Task: estimate the PET-OMat-S+D3(BJ) (machine-learned potential) result for orthorhombic TeO2 (tellurium dioxide) in Pmc21.
Answer: V/N 15.3 Å^3/atom
In experiments on TeO2 (P41212), the volume is 14.70 Å³/atom (diffraction).

Q: What does PET-OMat-S (machine-learned potential) give for orthorhombic AlSiSr in Cmcm?
A: The V/N is 23.3 Å^3/atom.

Task: estimate the SevenNet-l3i5 (machine-learned potential) result for tetragonal BaCdGaPt2 in I-4m2.
Answer: V/N 23.2 Å^3/atom

Task: estimate the hybrid DFT (HSE06) result for tetragonal InSn2Zr in P4/mmm.
Answer: V/N 23.3 Å^3/atom

Q: What does DFT (LDA) give for Sn2Pb3Se2Te3 in R3m (-0.8% uniaxial strain along [1-100])?
A: The V/N is 29.3 Å^3/atom.

Q: What does DFT (r2SCAN) give for monoclinic AgAuPt2 in P2/m (under biaxial strain of -1% in the (001) plane)?
A: The V/N is 16.0 Å^3/atom.

Task: estimate the SOGGA result for orthorhombic Ag2Se2SnTe in Cmc21.
Answer: V/N 28.3 Å^3/atom

Task: estimate the DFT (PBEsol) result for pyrite-type tin dioxide in Pa-3 (+1% uniaxial deformation along [111]).
Answer: V/N 11.2 Å^3/atom
In the lab, unstrained SnO2 (P42/mnm) shows a volume of 11.92 Å³/atom (diffraction).

Task: estimate the DFT (r2SCAN) result for hexagonal InMgZn in P-62m.
Answer: V/N 19.9 Å^3/atom

Q: What does r²SCAN+D3(BJ) give for BeS in P-3m1?
A: The V/N is 15.6 Å^3/atom.

Task: estimate the DFT (PBEsol) result for monoclinic Al3CoY2 in Cm.
Answer: V/N 19.3 Å^3/atom

Task: estimate the hybrid DFT (HSE06) result for orthorhombic ordered ScHf0.5Zr0.5Ti2Sb2 in Amm2.
Answer: V/N 20.4 Å^3/atom

Task: estimate the DFT (r2SCAN) result for orthorhombic Pb3Si3Sn2 in Cmm2 (under biaxial strain of -1% in the (001) plane).
Answer: V/N 30.7 Å^3/atom

Q: What does SG4 give for NiBi2 in C2/m (at 1.5 GPa)?
A: The V/N is 22.3 Å^3/atom.

Task: estimate the rigid-ion Morse (force field) result for tetragonal O6Sc2Sr3 in I4/mmm (under biaxial strain of -2.4% in the (001) plane).
Answer: V/N 15.0 Å^3/atom

Task: estimate the DFT (PBEsol) result for InAlSb2 in P-4m2 (at 3 GPa).
Answer: V/N 30.0 Å^3/atom

Task: estimate the HISS result for orthorhombic AlV2 in Cmcm (9 GPa).
Answer: V/N 12.9 Å^3/atom

Q: What does N12-SX give for cubic CuGaY2 in Fm-3m?
A: The V/N is 22.1 Å^3/atom.

Q: What does hybrid DFT (HSE06) give for hexagonal GaNiO3 in P63/mmc (under biaxial strain of -0.5% in the (11-20) plane)?
A: The V/N is 10.0 Å^3/atom.

Task: estimate the PET-OMat-S (machine-learned potential) result for Al2O3 in P63/mmc (at 12 GPa).
Answer: V/N 8.8 Å^3/atom
As measured, Al2O3 (R-3c) at ambient pressure has a volume of 8.47 Å³/atom (diffraction).

Task: estimate the r²SCAN+D3(BJ) result for BaAg2SiSeS3 in Cm.
Answer: V/N 23.3 Å^3/atom

Task: estimate the r²SCAN+D3(BJ) result for triclinic Hg6S5Se in P1.
Answer: V/N 24.5 Å^3/atom

Q: What does DFT (PBEsol) give for cubic Ge4NiPt3Ti4 in P-43m?
A: The V/N is 16.6 Å^3/atom.

Q: What does r²SCAN+SOC give for tetragonal AsCl4FFr2O in I4mm?
A: The V/N is 29.5 Å^3/atom.